{"formula": "ordered SrZr0.5Ti0.5O3", "sg": "Amm2, orthorhombic", "case": "external pressure of 4 GPa", "xc": "DFT-PBE", "theoretical smallest direct gap [eV]": 2.949}
{"formula": "Hg2SeTe", "sg": "P3m1", "xc": "PBEsol+D3(BJ)", "remark": "doubtful: it includes the strain energy of another functional's geometry", "energy relative to the P-4m2 structure [meV/atom]": 11.44}
{"formula": "Mo2S3Se", "sg": "P3m1", "case": "+3.6% uniaxial strain along [11-20]", "xc": "PBE0@PBE", "theoretical band gap [eV]": 1.74, "experimental value": "Mo2S3Se (alloy, P63/mmc): optical gap = 1.79 eV (1 layer, photoluminescence)"}
{"formula": "ordered Ti2In0.5Al0.5N", "sg": "P-6m2, hexagonal", "case": "(11-20) plane strained biaxially by +2.4%", "xc": "DFT (LDA)", "density of states within about 0.2 eV of the Fermi level [states/eV per atom]": 0.504}
{"formula": "SbB5N6", "sg": "P3m1, trigonal", "xc": "DFT (r2SCAN)", "density of states within about 0.4 eV of the Fermi level [states/eV per atom]": 0.136}
{"formula": "InBPAs", "sg": "P3m1, trigonal", "xc": "DFT-PBEsol", "lattice constant a [Å]": 3.712, "lattice constant c [Å]": 6.393, "density [g/cm³]": 5.040, "mean distance to the nearest neighbour [Å]": 2.148, "shortest distance from In to its first shell of neighbours [Å]": 2.448, "longest distance from In to its first shell of neighbours [Å]": 2.606}
{"formula": "In3AsSb2", "sg": "P3m1, trigonal", "xc": "PET-OMAD-S (machine-learned potential)", "shear modulus (Hill average) [GPa]": 20.50, "Young's modulus (Hill average) [GPa]": 53.34, "elastic constant C11 [GPa]": 72.64, "elastic constant C12 [GPa]": 33.45, "elastic constant C13 [GPa]": 25.96, "elastic constant C33 [GPa]": 85.91}
{"formula": "InAl2NAs2", "sg": "Imm2", "xc": "PET-OMat-S (machine-learned potential)", "remark": "without LO-TO splitting", "highest zone-center phonon [cm-1]": 442}
{"formula": "ScGa2AlS6", "sg": "R3, rhombohedral", "xc": "SevenNet-l3i5+D3(BJ) (machine-learned potential)", "elastic constant C44 [GPa]": 24.34, "Poisson's ratio (Hill average)": 0.363, "longitudinal speed of sound in a polycrystal [km/s]": 5.968, "transverse speed of sound in a polycrystal [km/s]": 2.769, "elastic Debye temperature [K]": 351.7}
{"formula": "Co2AgCu2", "sg": "R-3m, rhombohedral", "xc": "MACE-MPA-0 (machine-learned potential)", "bulk modulus [GPa]": 130}
{"formula": "4H-SnSe2", "sg": "P63mc", "case": "-4.5% biaxial strain in the (0001) plane", "xc": "MACE-MPA-0+D3(BJ) (machine-learned potential)", "volume [Å³/atom]": 24.1, "experimental value": "unstrained SnSe2 (P-3m1): volume = 25.73 Å³/atom (diffraction)"}
{"formula": "PtPdAu2", "sg": "P2/m, monoclinic", "case": "uniaxially strained by +1.5% along [001], zero transverse strain", "xc": "DFT-PBE", "density of states within about 0.2 eV of the Fermi level [states/eV per atom]": 0.662, "mean Fermi velocity [10⁵ m/s]": 4.821, "energy relative to the unstrained cell [meV/atom]": 2.836, "uniaxial stress, positive in tension [GPa]": 3.405}
{"formula": "Sc2GaAl2Sb5", "sg": "Imm2, orthorhombic", "xc": "DFT (LDA)", "hole mass (harmonic mean over directions) [m_e]": 0.350}
{"formula": "cadmium monoxide (CdO)", "sg": "F-43m, cubic", "case": "(001) plane strained biaxially by +0.75%", "xc": "LAK", "remark": "doubtful: the differences between the cells may be largely numerical noise or rounding; without LO-TO splitting", "highest zone-center phonon [cm-1]": 343, "experimental value": "unstrained CdO (rocksalt, Fm-3m): highest zone-centre phonon = 262 cm⁻¹ (infrared measurements)"}
{"formula": "SnBiBr", "sg": "P3m1, trigonal", "xc": "DFT (LDA)", "remark": "without LO-TO splitting", "highest zone-center phonon [cm-1]": 140}
{"formula": "ordered WS1.5Se0.5", "sg": "P-3m1, trigonal", "xc": "DFT (r2SCAN)", "remark": "doubtful: it includes the strain energy of another functional's geometry", "energy relative to the P3m1 order [meV/atom]": 0.668}